Computed values

| Formula | Space group | Case | Functional | Remark | Result | experiment |
|---|---|---|---|---|---|---|
| barium cyanamide (BaCN$_2$) | P6$_3$/mmc, hexagonal | window: 120 400 | GGA-PBEsol | - | frequency of the most intense Raman mode in the 120–400 cm⁻¹ range 178 cm-1; differential Raman cross-section per unit volume of the most intense peak between 120 and 400 cm⁻¹ 1485.3 10⁻⁹ per cm and steradian; total Raman efficiency S$_{tot}$ in the 120–400 cm⁻¹ window without LO lines 1516.9 10⁻⁹ per cm and steradian; Raman area ratio A$_{peak}$/A$_{total}$ (strongest peak within 120–400 cm⁻¹ over full spectrum) 91 %; maximum phonon frequency ω$_{max}$ at the Gamma point (no NAC) 2145 cm-1 | BaCN2 (tetragonal, I4/mcm): highest zone-centre phonon 1960 cm⁻¹ (powder, FT-IR) |
| KSn2Cl5 | I4/mcm | - | r2SCAN+rVV10 | with a line 90% as strong at 125 cm⁻¹ | frequency of the most intense Raman mode in the 120–400 cm⁻¹ range 227 cm-1 | - |
| cesium metaphosphate (CsPO$_3$) | P2$_1$/c, monoclinic | - | r2SCAN+rVV10 | with a line 93% as strong at 330 cm⁻¹ | frequency of the most intense Raman mode in the 120–400 cm⁻¹ range 319 cm-1 | - |
| brenkite (Ca$_2$(CO$_3$)F$_2$) | - | window: 120 400 | r²SCAN | - | frequency of the most intense Raman mode in the 120–400 cm⁻¹ range 125 cm-1; differential Raman cross-section per unit volume of the most intense peak between 120 and 400 cm⁻¹ 14.8 10⁻⁹ per cm and steradian; total Raman efficiency S$_{tot}$ in the 120–400 cm⁻¹ window without LO lines 84.1 10⁻⁹ per cm and steradian; Raman area ratio A$_{peak}$/A$_{total}$ (strongest peak within 120–400 cm⁻¹ over full spectrum) 13 %; maximum phonon frequency ω$_{max}$ at the Gamma point (no NAC) 1533 cm-1 | - |
| Ca5ZnTi6O18 | P3 | window: 120 400 | r²SCAN | - | frequency of the most intense Raman mode in the 120–400 cm⁻¹ range 267 cm-1; differential Raman cross-section per unit volume of the most intense peak between 120 and 400 cm⁻¹ 1454.1 10⁻⁹ per cm and steradian; total Raman efficiency S$_{tot}$ in the 120–400 cm⁻¹ window without LO lines 4397.3 10⁻⁹ per cm and steradian; Raman area ratio A$_{peak}$/A$_{total}$ (strongest peak within 120–400 cm⁻¹ over full spectrum) 23 %; maximum phonon frequency ω$_{max}$ at the Gamma point (no NAC) 839 cm-1 | - |
| aluminum tribromide (AlBr$_3$) | C2/m, monoclinic | window: 120 400 | r²SCAN | - | frequency of the most intense Raman mode in the 120–400 cm⁻¹ range 184 cm-1; differential Raman cross-section per unit volume of the most intense peak between 120 and 400 cm⁻¹ 251.7 10⁻⁹ per cm and steradian; total Raman efficiency S$_{tot}$ in the 120–400 cm⁻¹ window without LO lines 265.3 10⁻⁹ per cm and steradian; Raman area ratio A$_{peak}$/A$_{total}$ (strongest peak within 120–400 cm⁻¹ over full spectrum) 76 %; maximum phonon frequency ω$_{max}$ at the Gamma point (no NAC) 376 cm-1 | - |
| Cs$_5$(N$_3$)Cl$_4$ | P4/mmm, tetragonal | - | r2SCAN+rVV10 | with a line 84% as strong at 165 cm⁻¹ | frequency of the most intense Raman mode in the 120–400 cm⁻¹ range 158 cm-1 | - |
| CsRb$_3$Ta$_4$O$_{12}$ | R3m, rhombohedral | - | r²SCAN | with a line 85% as strong at 238 cm⁻¹ | frequency of the most intense Raman mode in the 120–400 cm⁻¹ range 270 cm-1 | - |
| RbAlBr$_3$ | P2$_1$/c, monoclinic | window: 120 400 | r²SCAN | - | frequency of the most intense Raman mode in the 120–400 cm⁻¹ range 171 cm-1; differential Raman cross-section per unit volume of the most intense peak between 120 and 400 cm⁻¹ 142.1 10⁻⁹ per cm and steradian; total Raman efficiency S$_{tot}$ in the 120–400 cm⁻¹ window without LO lines 154.5 10⁻⁹ per cm and steradian; Raman area ratio A$_{peak}$/A$_{total}$ (strongest peak within 120–400 cm⁻¹ over full spectrum) 38 %; maximum phonon frequency ω$_{max}$ at the Gamma point (no NAC) 472 cm-1 | - |
| Tl3PbCl5 | P212121 | window: 120 400 | r2SCAN+rVV10 | - | frequency of the most intense Raman mode in the 120–400 cm⁻¹ range 203 cm-1; differential Raman cross-section per unit volume of the most intense peak between 120 and 400 cm⁻¹ 173.9 10⁻⁹ per cm and steradian; total Raman efficiency S$_{tot}$ in the 120–400 cm⁻¹ window without LO lines 327.4 10⁻⁹ per cm and steradian; Raman area ratio A$_{peak}$/A$_{total}$ (strongest peak within 120–400 cm⁻¹ over full spectrum) 17 %; maximum phonon frequency ω$_{max}$ at the Gamma point (no NAC) 205 cm-1 | - |
| PbSn(BF$_4$)F$_3$ | P1, triclinic | window: 120 400 | r²SCAN | - | frequency of the most intense Raman mode in the 120–400 cm⁻¹ range 278 cm-1; differential Raman cross-section per unit volume of the most intense peak between 120 and 400 cm⁻¹ 10.9 10⁻⁹ per cm and steradian; total Raman efficiency S$_{tot}$ in the 120–400 cm⁻¹ window without LO lines 66.1 10⁻⁹ per cm and steradian; Raman area ratio A$_{peak}$/A$_{total}$ (strongest peak within 120–400 cm⁻¹ over full spectrum) 8 %; maximum phonon frequency ω$_{max}$ at the Gamma point (no NAC) 1113 cm-1 | - |
| K$_6$BaP$_8$O$_{20}$ | P-1, triclinic | window: 120 400 | r2SCAN+rVV10 | - | frequency of the most intense Raman mode in the 120–400 cm⁻¹ range 312 cm-1; differential Raman cross-section per unit volume of the most intense peak between 120 and 400 cm⁻¹ 21.4 10⁻⁹ per cm and steradian; total Raman efficiency S$_{tot}$ in the 120–400 cm⁻¹ window without LO lines 97.9 10⁻⁹ per cm and steradian; Raman area ratio A$_{peak}$/A$_{total}$ (strongest peak within 120–400 cm⁻¹ over full spectrum) 11 %; maximum phonon frequency ω$_{max}$ at the Gamma point (no NAC) 1316 cm-1 | - |
| Ba$_2$SnS$_3$F$_2$ | Pnma, orthorhombic | window: 120 400 | r²SCAN | - | frequency of the most intense Raman mode in the 120–400 cm⁻¹ range 282 cm-1; differential Raman cross-section per unit volume of the most intense peak between 120 and 400 cm⁻¹ 474.3 10⁻⁹ per cm and steradian; total Raman efficiency S$_{tot}$ in the 120–400 cm⁻¹ window without LO lines 1325.8 10⁻⁹ per cm and steradian; Raman area ratio A$_{peak}$/A$_{total}$ (strongest peak within 120–400 cm⁻¹ over full spectrum) 33 %; maximum phonon frequency ω$_{max}$ at the Gamma point (no NAC) 420 cm-1 | - |
| SiS$_4$ | I-42d, tetragonal | - | r²SCAN | with a line 82% as strong at 272 cm⁻¹ | frequency of the most intense Raman mode in the 120–400 cm⁻¹ range 192 cm-1 | - |
| Li$_2$WO$_3$(TeO$_3$) | R3, rhombohedral | - | r2SCAN+rVV10 | with a line 84% as strong at 255 cm⁻¹ | frequency of the most intense Raman mode in the 120–400 cm⁻¹ range 135 cm-1 | - |
| Na$_5$TiNb$_3$O$_{12}$ | P3, trigonal | window: 120 400 | GGA-PBEsol | with a line 93% as strong at 125 cm⁻¹ | frequency of the most intense Raman mode in the 120–400 cm⁻¹ range 227 cm-1 | - |